PET-OMat-S (machine-learned potential) gives wurtzite mercuric telluride (lattice fixed to that of CdTe) a shear modulus (Hill average) of 12.40 GPa, a Young's modulus (Hill average) of 33.01 GPa, an elastic constant C11 of 51.12 GPa, an elastic constant C12 of 28.46 GPa, an elastic constant C13 of 18.65 GPa and an elastic constant C33 of 58.99 GPa. When unstrained HgTe (F-43m) is measured, the shear modulus is 14.7 GPa and the Young's modulus is 39.4 GPa (290 K, Hill average from single-crystal stiffnesses).

GGA-PBE predicts that ordered Hf0.125Ti0.875Si0.875Ge0.125 (space group Pm) (at a pressure of 3 GPa) has a density of states within about 0.4 eV of the Fermi level of 0.394 states/eV per atom.

GGA-PBE gives InGa5As3Bi3 (space group P3m1) (remark: doubtful: it includes the strain energy of another functional's geometry) an energy of formation of -0.06 eV/atom.

r2SCAN+D3(BJ) gives ordered W0.5Mo0.5S0.25Se1.75 (space group Pm) a volume of 20.2 Å³/atom.

HSE06@PBE gives GaInO3 (space group R3c) ((11-20) in-plane biaxial strain of +3%) a computed smallest direct gap of 2.655 eV. Experimentally, unstrained GaInO3 (β-Ga2O3 type, C2/m) has a band gap of 3.3 eV (approximate).

r²SCAN gives Co2SrGe2O7 (space group Pmn21) a computed gap between filled and empty bands at the mesh's k-points, which can be wider than the band gap (0 if under 0.1 eV) of 1.36 eV.

PBEsol+SOC gives hexagonal diamond tin (space group P63/mmc) a computed band gap of 0.00 eV. Experiment gives Sn (α, Fd-3m) a band gap of 0.0 eV (0 K).

GGA-PBEsol gives ordered Ba0.5Sr0.5HfO3 (space group P4/mmm) ((001) in-plane biaxial strain of +2%) a mean electron mass of 0.50 m_e.

GGA-PBEsol predicts that ordered In0.5Ga0.5Sb (space group Cm) (ordered variant in R3m) has a volume of 31.6 Å³/atom.

r²SCAN predicts that beta-tin-type InSb (space group I-4m2) (+1% biaxial strain in the (001) plane) has a density of states within about 0.2 eV of the Fermi level of 0.392 states/eV per atom, a mean Fermi velocity of 12.57 10⁵ m/s, an energy relative to the unstrained cell of 1.687 meV/atom and a mean in-plane stress, positive in tension of 0.926 GPa.

GGA-PBE predicts that ordered Ga0.2Sc0.4In0.4N (space group R3m) (remark: doubtful) has a hole mass (harmonic mean over directions) of 0.462 m_e.

GGA-PBEsol predicts that Au2Y (space group I4/mmm) (lattice fixed to that of ScAu2) (remark: without LO-TO splitting) has a top optical phonon of 218 cm-1.

GGA-PBE gives ordered Sc0.25In0.25Al0.5N (space group P3m1) ((11-20) in-plane biaxial strain of -0.75%) a hole mass (harmonic mean over directions) of 0.740 m_e, an energy relative to the unstrained cell of 1.332 meV/atom and a mean in-plane stress, positive in tension of -2.073 GPa.

GGA-PBE gives a freestanding sheet of ordered PtSe0.25S1.75 (remark: doubtful) an electron affinity of 4.70 eV.

PBE+U gives Sr2SbCoO5 (space group Ima2) a net moment of 0.00 μB/atom.

MACE-MPA-0 (machine-learned potential) predicts that TiNbSr2O6 (space group I4/m) (remark: without LO-TO splitting) has a top optical phonon of 704 cm-1.